silicon(IV) oxide (SiO₂) (#1), uniaxially strained by +2% along [100], zero transverse strain; B3LYP; computed smallest direct gap: 7.745 eV [observed: unstrained SiO2 (P42/mnm): optical gap 8.75 eV (single crystal, 290 K, optical absorption threshold)]
MgZn₅Se₂Te₄ (#156), uniaxial strain ε = +2.25% along [11̄00]; M06-SX; computed smallest direct gap: 1.687 eV
Ga2TeS (R3m), -3% uniaxial strain along [1-100]; sX-LDA; computed smallest direct gap: 0.880 eV
In₂AlAs₃ (#44); GGA-PBEsol; computed smallest direct gap: 0.290 eV
CaSnC₂O₆ (#148); HSE06; computed smallest direct gap: 4.818 eV; hole eff. mass (directional harmonic avg.): 2.879 mₑ
copper niobium selenide (Cu₃NbSe₄) (#121); M05-2X; computed smallest direct gap: 4.029 eV [observed: Cu3NbSe4 (P-43m): smallest direct gap 2.45 eV (powder, optical absorption)]
C₈H₇SbTe₂ (#4), biaxial ε∥ = -1.5%, (001) plane; HSE06+D3(BJ); computed smallest direct gap: 1.108 eV
PbCO3 (Pmmn); RS-DDH; computed smallest direct gap: 5.574 eV [observed: PbCO3 (Pnma): band gap 4.4 eV]